Simulation summary

Calculations on orthorhombic PbZrO3 (lead zirconate) [Pnma, orthorhombic] with DFT (PBEsol) yield a computed direct band gap of 2.627 eV. Calculations on tetragonal lead titanate [P4mm, tetragonal] with DFT (PBE) (remark: doubtful: it relaxed to a cell whose proportions differ from the given one's by over 8%) yield a cell volume per atom of 14.1 A^3/atom. Measurements on it find a volume of 12.67 Å³/atom (158 K, diffraction). With SevenNet-l3i5 (machine-learned potential), we obtain for monoclinic Ta3VO10 [Pm, monoclinic] (-0.8% (001) biaxial strain) an energy difference ΔE with respect to the unstrained lattice of 1.434 meV per atom and a mean in-plane stress σ∥ (positive = tensile) of -2.188 GPa. With DFT (r2SCAN), we obtain for trigonal HfGeO4 (hafnium germanate) [P321, trigonal] (at a pressure of 0.5 GPa) a cell volume per atom of 20.9 A^3/atom. In experiments on HfGeO4 (I41/a) at ambient pressure, the volume is 10.34 Å³/atom (diffraction). With PBE+D3(BJ), we obtain for trigonal HfSTe [P3m1, trigonal] (uniaxial [11-20] strain of +1%) a cell volume per atom of 25.3 A^3/atom. Calculations on monoclinic GaAl3As4 [Cm, monoclinic] (+1.5% [001]/[010] shear strain) with DFT (LDA) yield a lowest zone-centre optic mode frequency (negative when imaginary) of 62.57 cm^-1. Calculations on IrPd3 [P-6m2] with DFT (PBEsol) yield a DOS(EF) of 1.752 states/eV per atom. Calculations on Ca2ScNbO6 [Pmm2] with rSCAN yield a computed direct band gap of 3.028 eV. Calculations on orthorhombic Ni2SnSi [Pmm2, orthorhombic] (keeping the Ni2GeSi lattice) with DFT (PBE) yield a DOS near EF (about ±0.2 eV) of 0.286 states/eV per atom and a mean carrier speed at the Fermi energy of 6.398 10⁵ m/s. Calculations on tetragonal HfZr3O8 [P-4m2, tetragonal] (+1.5% (001) biaxial strain) with PET-OMat-S (machine-learned potential) yield a cell volume per atom of 11.8 A^3/atom. Calculations on MnNbO4 [I-4m2] with TPSS yield a net magnetization of 0.66 μB/atom. Calculations on a two-dimensional crystal of In4Te2SeS with DFT (PBE) yield a formation energy from the elements of -0.42 eV atom⁻¹. With DFT (PBEsol), we obtain for anti-NiAs-type niobium nitride (+1.6% (0001) biaxial strain) a DOS near EF (about ±0.2 eV) of 0.223 states/eV per atom, a mean carrier speed at the Fermi energy of 4.865 10⁵ m/s, an energy difference ΔE with respect to the unstrained lattice of 12.20 meV per atom and a mean in-plane stress σ∥ (positive = tensile) of 11.24 GPa. Calculations on monoclinic GeSi2 [Cm, monoclinic] (uniaxial [010] strain of -0.8%) with PET-OMat-S (machine-learned potential) yield a cell volume per atom of 23.0 A^3/atom. Calculations on trigonal HfZr3V2N6 [P-3m1, trigonal] with MACE-MPA-0 (machine-learned potential) yield a formation energy from the elements of -1.19 eV atom⁻¹. With vdW-DF-cx, we obtain for w-boron nitride (uniaxial ε_[0001] = +2%, ε⊥ = 0) a computed Eg of 5.18 eV. Experimentally, unstrained BN (h-BN, P63/mmc) has a band gap of 6.1 eV. Calculations on LiScO2 [P63/mmc] with vdW-DF-C09 yield a computed Eg of 3.72 eV. With DFT (PBE), we obtain for MnFe2Co [C2/m] a net magnetization of 2.06 μB/atom. Calculations on orthorhombic MnFe2Ni3 [Pmmm, orthorhombic] (-3.6% (100) biaxial strain) with DFT (PBEsol) yield a cell length a of 2.515 Å, a b of 3.415 Å, a c lattice constant of 7.125 Å, a calculated density of 9.300 g/cm³, a mean nearest-neighbour (NN) spacing of 2.373 Å and a shortest Ni–neighbor distance in the first coordination shell of 2.368 Å. With DFT (r2SCAN), we obtain for cubic Laves phase HfV2 a DOS near EF (about ±0.2 eV) of 2.422 states/eV per atom. Calculations on cubic antiperovskite Na3OI with PBE+D3 yield a CBM effective mass of 0.27 m0. Calculations on Hf3Si3P8 [Imm2] with PW91 yield a DOS near EF (about ±0.4 eV) of 0.340 states/eV per atom. Calculations on HfVS4 [Pc] with AM05+U yield a net magnetization of 0.17 μB/atom. Calculations on monoclinic Cd4SeTe3 [Cm, monoclinic] (+2.4% (100) biaxial strain) with mBJ yield a harmonic mean of the directional hole effective masses of 0.352 m0. With PET-MAD-S 1.6 (machine-learned potential), we obtain for Li4AgF5 [R-3m] a bulk modulus K of 74 GPa. With HSEsol, we obtain for cubic KPdF3 [Pm-3m, cubic] a computed Eg of 0.00 eV. With DFT (LDA), we obtain for cubic Ba2TiSnO6 [Fm-3m, cubic] a cell volume per atom of 13.0 A^3/atom. With PBE+D3(BJ), we obtain for trigonal Ga2SSe2 [P3m1, trigonal] (at a pressure of 3 GPa) a cell length a of 3.608 Å, a c lattice constant of 8.658 Å, a calculated density of 5.604 g/cm³, a mean nearest-neighbour (NN) spacing of 2.470 Å and a ⟨dNN⟩ (Ga site, 6-fold coordination) of 2.567 Å. With PBE+D3(BJ), we obtain for wurtzite cadmium selenide [P6_3mc, hexagonal] a computed direct band gap of 0.635 eV. Measurements on it find a band gap of 1.7 eV (bulk). With DFT (r2SCAN), we obtain for orthorhombic HgZn3Se2Te2 [Pmm2, orthorhombic] (-1% (001) biaxial strain) a cell volume per atom of 27.0 A^3/atom. With PET-MAD-S 1.6+D3(BJ) (machine-learned potential), we obtain for 3C-aluminum nitride a ΔE relative to the WZ phase of 12.65 meV per atom. Calculations on K2BaSi4 [Ima2] with DFT (PBEsol) (remark: doubtful: it includes the strain energy of another functional's geometry) yield a formation energy from the elements of -0.23 eV atom⁻¹.